CoAg (P-6m2), -1.2% uniaxial strain along [1-100] | WC | magnetic moment: 0.9 μB/atom
ScMn2AlC (P4/mmm), spins alternating (100) planes | LDA | magnetic moment: 0.0 μB/atom
MnNi2Al (Fm-3m, No. 225), +3% strain applied along the [001] axis | PBE | magnetic moment: 1.0 μB/atom
MoMn3Ge4 (R3, No. 146) | PBE | magnetic moment: 0.8 μB/atom
FeCoPtNi (Pmmm) | LAK | magnetic moment: 1.5 μB/atom [experiment: FeCoPtNi (alloy, Fm-3m): saturation moment per atom = 1.452 μB (50 K, isothermal magnetization)]
Mn3As4O6F6 (I-43m, No. 217) | r2SCAN | magnetic moment: 0.3 μB/atom
VSn2S5Se (P3m1, No. 156), -2.4% strain applied along the [1-100] axis | rev-vdW-DF2 | magnetic moment: 0.1 μB/atom
TiYAl2O6 (P4/mmm, No. 123), at a pressure of 20 GPa | r2SCAN | magnetic moment: 0.1 μB/atom
IrCoAl2 (P4/mmm), +1.6% uniaxial strain along [100] | PBEsol | magnetic moment: 0.1 μB/atom
Pb2FeSi2O7 (P-421m) | r2SCAN | magnetic moment: 0.0 μB/atom
Sc2Fe2Sn (P4/mbm, No. 127) | PBE | magnetic moment: 0.7 μB/atom
calcite-type FeBO3 (R-3c), +1.6% uniaxial strain along [0001] | r2SCAN (remark: not the ground state) | magnetic moment: 1.0 μB/atom
SrMn4AlO7 (Cmc21, No. 36) | r2SCAN | magnetic moment: 0.1 μB/atom
beta-Cu2P2O7 (C2/m), at 6 GPa | PBE | magnetic moment: 0.0 μB/atom
Mn3Co3AsP2 (P-62m), +4.5% shear strain between [1-100] and [11-20] | PW91 | magnetic moment: 1.0 μB/atom
Mn2NCl (P3m1, No. 156), +2.4% (0001) biaxial strain, out-of-plane dimension fixed | PBE | magnetic moment: 0.9 μB/atom
MnCr2O5 (Cmcm, No. 63) | PBE+U | magnetic moment: 1.1 μB/atom
CuZnCr4O8 (F-43m, No. 216) | PBE+U | magnetic moment: 0.8 μB/atom
K2NiZnF6 (P4/mmm) | PBE+U | magnetic moment: 0.0 μB/atom
Fe3PtNi3 (R3m, No. 160), (0001) biaxial strain, ε = +2.4% | PBE | magnetic moment: 1.5 μB/atom
half-Heusler TbNiSb | PBE | magnetic moment: 2.0 μB/atom
Li4Gd7Zn4Si10 (Cmmm) | PBE+U | magnetic moment: 2.0 μB/atom
HfTi2VO8 (Pmmm, No. 47) | PBE | magnetic moment: 0.1 μB/atom
TiNiCuAl (P4mm, No. 99) | WC | magnetic moment: 0.1 μB/atom
perovskite LuCrO3, (001) biaxial strain, ε = +2% | PBEsol (remark: not the ground state) | magnetic moment: 0.6 μB/atom
Ru3Co (Cmmm) | PBE | magnetic moment: 0.8 μB/atom
CrBr2 (P-1, No. 2), (001) biaxial strain, ε = +1% | LDA | magnetic moment: 0.0 μB/atom
VMn2AlO6 (R3) | PBE (remark: not the ground state) | magnetic moment: 1.0 μB/atom
CoPtCu (I4mm, No. 107), at the lattice parameters of CoNiCu | LAK | magnetic moment: 0.7 μB/atom
Fe2PtPd (P4/mmm, No. 123), (100) biaxial strain, ε = -2% | PBE | magnetic moment: 1.6 μB/atom
CsTlCoO2 (Cccm, No. 66) | PBE+U | magnetic moment: 0.0 μB/atom
Zr2Ru5FeB2 (P4/mbm, No. 127) | PBE | magnetic moment: 0.0 μB/atom